DFT results

C4TaTi3 (space group Pm-3m) by GGA-PBE (remark: doubtful) => excess enthalpy over a mechanical mixture of Fm-3m TaC and Fm-3m TiC -55.91 meV/atom
AlTi (space group P2/m) by GGA-PBEsol => volume per atom 15.9 Å³/atom
MgSSeZn (space group Pmm2), biaxial ε∥ = +0.8%, (010) plane by PW91 => volume per atom 24.1 Å³/atom
Mg2Si (space group Fm-3m), ε = +3% along [001], all other strain components zero by HSE03 => calculated smallest direct gap 2.179 eV [observed: unstrained Mg2Si (Fm-3m): smallest direct gap = 2.17 eV (roughly, at 77 K, by reflectivity)]
Heusler Pd2SnTi (space group Fm-3m) by GGA-PBEsol => minimum optical phonon frequency ω_min at the Γ point (imaginary modes negative) 89.43 cm-1
CsCl-type AgCd, -2.4% [111] uniaxial strain by r²SCAN => basal-plane ρλ 9.103 10⁻¹⁶ Ω m², (ρλ)_c 8.873 10⁻¹⁶ Ω m², axial stress under uniaxial loading (tensile positive) -3.458 GPa
AlIn3Sb4 (space group P-4m2) by GLLB-SC => calculated smallest direct gap 0.516 eV
AlB2-type LuB2 (space group P6/mmm) by GGA-PBEsol (remark: doubtful) => elastic constant C13 82.96 GPa